DFT results

| Formula | Symmetry | System | Method | Remark | Result | experimental value |
|---|---|---|---|---|---|---|
| MgZnO2 | P3m1 | Ga substituting for Zn (site 1 of 2), 1 in 8 | RPBE | doubtful: it includes the strain energy of another functional's geometry | substitutional energy 0.32 eV | - |
| AlNb4TiC2 | P-6m2 | - | PET-OMAD-S (machine-learned potential) | without LO-TO splitting | maximum zone-center phonon frequency (no LO-TO splitting) 635 1/cm | - |
| Ge2BiSbTe5 | Cm | (010) surface, 9.2 Å film | HSE06 | doubtful: the step to a band edge, which was taken from another method's bands, may not hold here | ionization potential (IP) 4.99 eV | - |
| TaFe3 | Fm-3m | - | PBEsol | - | calculated energy gap 0.00 eV | - |
| 2H-tungsten ditelluride | - | nanosheet, 3 layers | rVV10 | doubtful | average electron effective mass 0.32 m0 | - |
| Mg2BrCl3 | C2/m | sheet, 1 layer | HSE06 | - | ionization potential (IP) 8.77 eV | - |
| HfZrCN | P21/m | (010) surface, 4.9 Å film | PBEsol | - | γ_surf 3.51 J/m2 | - |
| Y6O8Cl | P-1 | middle pair | optB88-vdW | - | calculated largest eigenvalue gap in the neighborhood of the Fermi level 3.447 eV; calculated gap between the highest occupied and lowest unoccupied levels 0.463 eV | - |
| CoMnGe2 | C2/m | (1 0 0) facet, 5.5 Å film | vdW-DF-cx | - | near-Fermi-level density of states (DOS, window half-width ≈ 0.2 eV) 0.622 states/eV per atom; spin polarization near the Fermi level -26.29 %; largest local spin magnetic moment μ_spin 3.240 μ_B | - |
| ordered Sn0.5Si0.25Ge0.25O2 | C2 | - | PBEsol | - | volume per atom 15.7 Å3/atom | - |
| Cu2ThSi2 | P4/nmm | - | PBEsol | - | near-Fermi-level density of states (DOS, window half-width ≈ 0.2 eV) 0.286 states/eV per atom | - |
| TiSiC2 | R3m | Al substituting for Si, under -1% of biaxial strain in the (0001) plane (on the ordered crystal's own axes), 1 in 16 | mBJ | - | calculated largest eigenvalue gap in the neighborhood of the Fermi level 1.699 eV; calculated gap between the highest occupied and lowest unoccupied levels 0.000 eV | - |
| GeSSe | P3m1 | nanosheet, 2 layers | MACE-MPA-0+D3(BJ) (machine-learned potential) | - | energy of cleavage 0.39 J/m2 | - |
| InGaAl2N4 | Cm | neutral Ga vacancy (site 1 of 2), 32-atom cell, from the pure elements | r²SCAN | doubtful: it includes the strain energy of another functional's geometry | ΔEf 7.32 eV | - |
| CoRu3Si8 | Pm-3m | - | PBEsol | - | bulk elastic modulus 186 GPa | - |
| FeMnVTi | P4mm | (1 1 0) facet, 6.1 Å film | AM05 | doubtful | near-Fermi-level density of states (DOS, window half-width ≈ 0.2 eV) 1.291 states/eV per atom | - |
| Ta2NbN3 | P-6 | Bi substituting for Ta (3-fold site), 16.7% Bi | PBE | - | near-Fermi-level density of states (DOS, window half-width ≈ 0.4 eV) 0.231 states/eV per atom | - |
| barium disilicide (BaSi2) | P6/mmm | - | PBEsol | - | volume per atom 24.2 Å3/atom | volume = 26.87 Å³/atom (diffraction) |
| CdMgCaS3 | P-62m | - | PBE | - | D_calc 3.273 g/cc; mean distance to the closest neighbouring atom 2.581 Å; lattice parameter a 6.651 Å; c 7.230 Å; average nearest-neighbor distance around Cd (CN = 3) 2.487 Å | - |
| NiCoFe2 | I-4m2 | - | MACE-MPA-0 (machine-learned potential) | - | bulk elastic modulus 169 GPa | - |
| ordered W0.5Mo0.5S2 | Pm | nanosheet, 1 layer | PBE+D3(BJ) | - | electron affinity 3.98 eV | - |
| rutile CrO2 | P42/mnm | (001) surface, 7.2 Å film | PBEsol | - | workfunction 5.95 eV | - |
| HfSc6MgO12 | C2 | - | PBE | - | lattice parameter a 11.71 Å; unit-cell edge length b 9.161 Å; c 5.802 Å; D_calc 3.887 g/cc; mean distance to the closest neighbouring atom 1.995 Å; conventional unit-cell parameter β 114.2 deg | - |
| Ti2ZrPb3O9 | P4mm | F dopant on an O site (site 6 of 6), 1 in 18 | HSEsol | - | calculated largest eigenvalue gap in the neighborhood of the Fermi level 2.688 eV; calculated gap between the highest occupied and lowest unoccupied levels 0.000 eV | - |
| ZrTiS4 | P-3m1 | neutral Zr-on-Ti antisite, 24-atom cell, from the pure elements | SevenNet-l3i5 (machine-learned potential) | doubtful: it includes the strain energy of another functional's geometry | ΔEf -0.48 eV | - |
| GeTiO4 | Cmmm | vanadium dopant on a Ti site, 1 in 4 | HSE06 | - | calculated gap between the highest occupied and lowest unoccupied levels 2.754 eV; total spin magnetic moment of the cell 1 μ_B; largest local spin magnetic moment μ_spin 0.958 μ_B | - |
| ordered Ge0.5Si0.5O2 | P2_1/c | - | r²SCAN | doubtful: it includes the strain energy of another functional's geometry | formation enthalpy -2.36 eV/atom | - |
| ZrGa2-type Al2Ti | - | (1 0 0) facet, 5.9 Å film | PBEsol | - | near-Fermi-level density of states (DOS, window half-width ≈ 0.2 eV) 0.708 states/eV per atom | - |
| iridium oxide (IrO2) | P4_2/mnm | (0 0 1) facet, 4.7 Å film | PBEsol | - | workfunction 4.85 eV | - |
| CuNi | Pm-3m | - | MACE-MPA-0 (machine-learned potential) | - | volume per atom 11.5 Å3/atom | - |
| Mo2SeTe3 | P3m1 | Cl substituting for Se (site 2 of 2), 25% Cl | optB86b-vdW | - | calculated gap between the highest occupied and lowest unoccupied levels 0.000 eV | - |
| L12 Ni3Pt | - | (1 1 1) facet, 10.6 Å film | r²SCAN | doubtful | near-Fermi-level density of states (DOS, window half-width ≈ 0.2 eV) 0.924 states/eV per atom | - |